First-principles data

When SrCuMn2O5 (Pbcn) is calculated with r2SCAN+U, the largest local moment is 3.35 Bohr magnetons, the saturation magnetization is 0.80 T and the magnetic energy difference ΔE = E_other − EFM (lowest-energy other order) is -49 meV per magnetic atom.
When La3Th4Ga3 (P-1) is calculated with r2SCAN meta-GGA, the largest local moment is 0.03 Bohr magnetons, the saturation magnetization is 0.01 T and the absolute spin polarisation at the Fermi level is 7 %.
When ZrTi2O5 (C2/c) is calculated with r2SCAN+U, the largest local moment is 0.65 Bohr magnetons, the saturation magnetization is 0.00 T and the magnetic energy difference ΔE = E_other − EFM (lowest-energy other order) is -2 meV per magnetic atom.
We ran r2SCAN+U on CuRu2O6 (Pbcn) and found that its largest local moment is 1.15 Bohr magnetons and its saturation magnetization is 0.00 T.
When Cu2CoSe3 (Cc) is calculated with r2SCAN+rVV10, the largest local moment is 2.03 Bohr magnetons, the saturation magnetization is 0.00 T, the absolute spin polarisation at the Fermi level is 0.00 % and the magnetic energy difference ΔE = E_other − EFM (lowest-energy other order) is -17 meV per magnetic atom.
When MnAu (P4/mmm) is calculated with r2SCAN meta-GGA, the largest local moment is 4.20 Bohr magnetons, the saturation magnetization is 0.00 T, the absolute spin polarisation at the Fermi level is 0.00 % and the magnetic energy difference ΔE = E_other − EFM (lowest-energy other order) is -114.7 meV per magnetic atom. Experiment gives it an ordered moment of 4.6 μB (CsCl type, tetragonally distorted at room temperature, for Mn, extrapolated to 0 K).
When CoMn2S3 (Cmc2_1) is calculated with r2SCAN+rVV10, the largest local moment is 4.08 Bohr magnetons, the saturation magnetization is 0.00 T and the magnetic energy difference ΔE = E_other − EFM (lowest-energy other order) is -212 meV per magnetic atom.
When TiV2O6 (Pmn2_1) is calculated with r2SCAN+U, the largest local moment is 0.79 Bohr magnetons, the saturation magnetization is 0.26 T and the magnetic energy difference ΔE = E_other − EFM (lowest-energy other order) is 7 meV per magnetic atom.
We ran r2SCAN+U on TiSi2O5 (P1) (remark: the magnetic order is undecided) and found that its largest local moment is 0.77 Bohr magnetons, its saturation magnetization is 0.09 T and its magnetic energy difference ΔE = E_other − EFM (lowest-energy other order) is 0.0 meV per magnetic atom.
When MnOs2O6 (Pbcn) is calculated with r2SCAN+U, the largest local moment is 3.84 Bohr magnetons, the saturation magnetization is 0.00 T and the magnetic energy difference ΔE = E_other − EFM (lowest-energy other order) is -104 meV per magnetic atom.
When CoGa2O5 (P-1) is calculated with r2SCAN+U, the largest local moment is 1.08 Bohr magnetons, the saturation magnetization is 0.00 T and the magnetic energy difference ΔE = E_other − EFM (lowest-energy other order) is -13 meV per magnetic atom.
We ran r2SCAN+rVV10 on CoTi2Te5 (P3m1) (remark: the magnetic order is undecided) and found that its largest local moment is 0.75 Bohr magnetons, its saturation magnetization is 0.02 T, its absolute spin polarisation at the Fermi level is 17 % and its magnetic energy difference ΔE = E_other − EFM (lowest-energy other order) is 0.0 meV per magnetic atom.
When K3CrMn2P3 (Cmme) is calculated with r2SCAN meta-GGA, the largest local moment is 3.86 Bohr magnetons, the saturation magnetization is 0.00 T and the magnetic energy difference ΔE = E_other − EFM (lowest-energy other order) is -340 meV per magnetic atom.
When Li8Mn3Si4O15 (C2) is calculated with r2SCAN+U, the largest local moment is 4.09 Bohr magnetons, the saturation magnetization is 0.00 T and the magnetic energy difference ΔE = E_other − EFM (lowest-energy other order) is -4 meV per magnetic atom.
When NiTiMoO6 (Pbcn) is calculated with r2SCAN meta-GGA, the largest local moment is 1.60 Bohr magnetons, the saturation magnetization is 0.00 T and the magnetic energy difference ΔE = E_other − EFM (lowest-energy other order) is -11 meV per magnetic atom.
When Na2FeRuO6 (P2_1/c) is calculated with r2SCAN+U, the largest local moment is 3.91 Bohr magnetons, the saturation magnetization is 0.44 T, the absolute spin polarisation at the Fermi level is 100 % and the magnetic energy difference ΔE = E_other − EFM (lowest-energy other order) is 8 meV per magnetic atom.
When ZrRu2O7 (P2/c) is calculated with r2SCAN+rVV10, the largest local moment is 1.18 Bohr magnetons, the saturation magnetization is 0.00 T and the magnetic energy difference ΔE = E_other − EFM (lowest-energy other order) is -124 meV per magnetic atom.
When Li2Ca3LaNi2N4 (P-4) is calculated with r2SCAN meta-GGA, the largest local moment is 0.44 Bohr magnetons, the saturation magnetization is 0.06 T, the absolute spin polarisation at the Fermi level is 100 % and the magnetic energy difference ΔE = E_other − EFM (lowest-energy other order) is 9 meV per magnetic atom.
We ran r2SCAN meta-GGA on Co2Rh4Be3Al2 (I4/mmm) (remark: the magnetic order is undecided) and found that its largest local moment is 1.95 Bohr magnetons, its saturation magnetization is 0.00 T, its absolute spin polarisation at the Fermi level is 0.00 % and its magnetic energy difference ΔE = E_other − EFM (lowest-energy other order) is -2.8 meV per magnetic atom.
When AlVO3 (R3c) is calculated with r2SCAN+U, the largest local moment is 1.56 Bohr magnetons, the saturation magnetization is 0.50 T and the magnetic energy difference ΔE = E_other − EFM (lowest-energy other order) is 8 meV per magnetic atom.
When Cr4Si3 (C2/m) is calculated with r2SCAN meta-GGA, the largest local moment is 2.87 Bohr magnetons, the saturation magnetization is 0.31 T and the absolute spin polarisation at the Fermi level is 21 %.
When La2NbAg (P4/nmm) is calculated with r2SCAN meta-GGA (remark: the magnetic order is undecided), the largest local moment is 0.30 Bohr magnetons, the saturation magnetization is 0.14 T, the absolute spin polarisation at the Fermi level is 14 % and the magnetic energy difference ΔE = E_other − EFM (lowest-energy other order) is 0.0 meV per magnetic atom.
We ran r2SCAN+rVV10 on MnPt2AsF3 (P-1) and found that its largest local moment is 4.18 Bohr magnetons, its saturation magnetization is 0.00 T, its absolute spin polarisation at the Fermi level is 0.00 % and its magnetic energy difference ΔE = E_other − EFM (lowest-energy other order) is -25 meV per magnetic atom.
We ran r2SCAN+U on CuCl2 (P2_1/c) and found that its largest local moment is 0.54 Bohr magnetons, its saturation magnetization is 0.00 T and its magnetic energy difference ΔE = E_other − EFM (lowest-energy other order) is -51.8 meV per magnetic atom. In experiments on CuCl2 (monoclinic layered, C2/m), the ordered moment is 0.5 μB (for Cu, 2 K, neutron powder diffraction).
We ran r2SCAN+rVV10 on MnTi2Se6 (P-31m) (remark: the magnetic order is undecided) and found that its largest local moment is 3.17 Bohr magnetons, its saturation magnetization is 0.18 T, its absolute spin polarisation at the Fermi level is 36 % and its magnetic energy difference ΔE = E_other − EFM (lowest-energy other order) is 1 meV per magnetic atom.
We ran r2SCAN meta-GGA on Z phase (CrTaN) and found that its largest local moment is 0.89 Bohr magnetons, its saturation magnetization is 0.00 T and its absolute spin polarisation at the Fermi level is 0.00 %.
When Mn2Sc2Se5 (P2/c) is calculated with r2SCAN+rVV10, the largest local moment is 4.35 Bohr magnetons, the saturation magnetization is 0.00 T and the magnetic energy difference ΔE = E_other − EFM (lowest-energy other order) is -81 meV per magnetic atom.
When V2OCl4 (P2_1/m) is calculated with r2SCAN+U+rVV10, the largest local moment is 1.61 Bohr magnetons, the saturation magnetization is 0.00 T and the magnetic energy difference ΔE = E_other − EFM (lowest-energy other order) is -9 meV per magnetic atom.
When SrFe2SiO5 (P4/nmm) is calculated with r2SCAN+U, the largest local moment is 3.39 Bohr magnetons, the saturation magnetization is 0.00 T and the magnetic energy difference ΔE = E_other − EFM (lowest-energy other order) is -133 meV per magnetic atom.
We ran r2SCAN meta-GGA on YMoSe3 (C2/m) and found that its largest local moment is 0.92 Bohr magnetons, its saturation magnetization is 0.00 T and its magnetic energy difference ΔE = E_other − EFM (lowest-energy other order) is -138 meV per magnetic atom.
When Co4Pd6Pt4Be (I4/mmm) is calculated with DFT (PBEsol) (remark: the magnetic order is undecided), the largest local moment is 1.85 Bohr magnetons, the saturation magnetization is 0.51 T and the absolute spin polarisation at the Fermi level is 24 %.
We ran r2SCAN meta-GGA on Fe3B (P42/n) and found that its largest local moment is 2.67 Bohr magnetons, its saturation magnetization is 2.14 T, its absolute spin polarisation at the Fermi level is 25 % and its magnetic energy difference ΔE = E_other − EFM (lowest-energy other order) is 162 meV per magnetic atom. Experimentally, Fe3B (phase not stated) has a saturation magnetisation of 1.6 T (spontaneous magnetisation, approximate).